{"compound": "BaTe3", "space_group": "P-421m", "method": "PBE", "calculated direct band gap [eV]": 1.002}
{"compound": "Ge2N2O", "space_group": "No. 36", "system": "-0.5% uniaxial strain along [001]", "method": "PBE0@PBE", "calculated direct band gap [eV]": 5.229}
{"compound": "cubic PbZrO3", "space_group": "No. 221", "method": "HSE06@PBE", "calculated direct band gap [eV]": 3.498}
{"compound": "SnSiSe4", "space_group": "No. 5", "method": "HSE06", "calculated direct band gap [eV]": 1.878}
{"compound": "demicheleite-(Cl) (BiSCl)", "space_group": "No. 62", "system": "+2% uniaxial strain along [010]", "lab value": "unstrained BiSCl (SbSI type, Pnma): band gap = 1.89 eV", "method": "PBE+D3(BJ)", "calculated direct band gap [eV]": 1.784}
{"compound": "Tl4ClBr3", "space_group": "No. 65", "method": "RPBE", "calculated direct band gap [eV]": 2.179}
{"compound": "InSbSe3", "system": "two-dimensional (2D) nanosheet, on the lattice of BiSbSe3", "method": "HSE06@PBE", "calculated direct band gap [eV]": 1.609}
{"compound": "InGaAlP3", "space_group": "No. 8", "system": "-4.5% uniaxial strain along [010], other dimensions held", "method": "GW (G₀W₀@PBE)", "calculated direct band gap [eV]": 1.889}
{"compound": "Li2O", "space_group": "Fm-3m", "method": "GW (G₀W₀@LDA)", "calculated direct band gap [eV]": 8.355}
{"compound": "HfPtSe4", "space_group": "P2/m", "method": "PBE+D3(BJ)", "remark": "doubtful: the gap is so narrow that the bands may be crossed or inverted", "calculated direct band gap [eV]": 0.476}
{"compound": "Rb2Na2Se3S3", "space_group": "No. 8", "method": "PBE", "calculated direct band gap [eV]": 0.471}
{"compound": "alpha-NaOH", "space_group": "No. 63", "system": "+1.5% biaxial strain in the (001) plane", "method": "GW (G₀W₀@PBE)", "calculated direct band gap [eV]": 5.838}
{"compound": "lonsdaleite Si", "lab value": "Si (diamond, Fd-3m): smallest direct gap = 3.4 eV (approximate)", "method": "GW (G₀W₀@LDA)", "calculated direct band gap [eV]": 1.544}
{"compound": "W3S4Se2", "system": "two-dimensional (2D) nanosheet, +2.4% biaxial strain in its plane", "method": "WC", "calculated direct band gap [eV]": 1.428}
{"compound": "Ta2O5", "space_group": "No. 65", "system": "-2% uniaxial strain along [010]", "lab value": "unstrained Ta2O5 (Amm2): band gap = 4.0 eV (powder, diffuse reflectance)", "method": "r2SCAN+rVV10", "calculated direct band gap [eV]": 3.135}
{"compound": "α-MoO3", "lab value": "MoO3 (orthorhombic alpha-MoO3, Pnma): smallest direct gap = 3.2 eV (nanostructure, diffuse reflectance spectroscopy)", "method": "HSE06@PBE", "calculated direct band gap [eV]": 4.268}
{"compound": "Mo2SeTe3", "space_group": "P3m1", "system": "+1.6% uniaxial strain along [0001]", "method": "LDA (VWN)", "calculated direct band gap [eV]": 0.855}
{"compound": "Ag5PS4Cl2", "space_group": "Amm2", "system": "-0.8% biaxial strain in the (010) plane", "method": "GLLB-SC", "calculated direct band gap [eV]": 2.888}
{"compound": "Sb2SeTe2", "space_group": "No. 12", "lab value": "Sb2SeTe2 (alloy, R-3m): band gap = 0.42 eV (98 K, FTIR)", "method": "TPSS", "remark": "doubtful: the gap is so narrow that the bands may be crossed or inverted", "calculated direct band gap [eV]": 0.091}
{"compound": "Zn2SnGeO6", "space_group": "No. 146", "system": "-2% biaxial strain in the (0001) plane", "method": "HSE06@PBE", "calculated direct band gap [eV]": 3.709}
{"compound": "Li2TaNbO6", "space_group": "R3", "system": "+2.4% biaxial strain in the (0001) plane, other dimensions held", "method": "PBE", "calculated direct band gap [eV]": 4.054}
{"compound": "NbReS4", "system": "two-dimensional (2D) nanosheet", "method": "HSE06@PBE", "calculated direct band gap [eV]": 2.072}
{"compound": "SrSc2TiO6", "space_group": "No. 155", "system": "on the lattice of BaSc2TiO6", "method": "HSE06", "calculated direct band gap [eV]": 3.661}
{"compound": "WMoS2Se2", "space_group": "P3m1", "lab value": "WMoS2Se2 (alloy, P63/mmc): optical gap = 1.74 eV (nanostructure, UV-Vis absorbance)", "method": "PBE", "calculated direct band gap [eV]": 1.433}
{"compound": "Ge5Si3", "space_group": "P3m1", "system": "at 4 GPa", "method": "GW (G₀W₀@PBEsol)", "calculated direct band gap [eV]": 0.921}
{"compound": "HfTi3O8", "space_group": "Cmmm", "system": "+0.75% uniaxial strain along [010]", "method": "HSEsol", "calculated direct band gap [eV]": 3.561}
{"compound": "PbGeO2", "space_group": "P4/nmm", "method": "rSCAN", "calculated direct band gap [eV]": 1.889}
{"compound": "In6Ga2Te7S", "space_group": "No. 38", "method": "HSE06", "calculated direct band gap [eV]": 0.369}
{"compound": "AlB5N6", "space_group": "No. 187", "system": "at 0.5 GPa", "method": "HSE06@PBE", "calculated direct band gap [eV]": 5.202}
{"compound": "In4Ga2P3As3", "space_group": "No. 8", "method": "r2SCAN", "calculated direct band gap [eV]": 0.662}
{"compound": "Al2PAs", "space_group": "R3m", "system": "+3% biaxial strain in the (0001) plane", "method": "r2SCAN", "calculated direct band gap [eV]": 2.135}
{"compound": "Mg2HfTiO6", "space_group": "No. 225", "method": "r2SCANh", "calculated direct band gap [eV]": 2.659}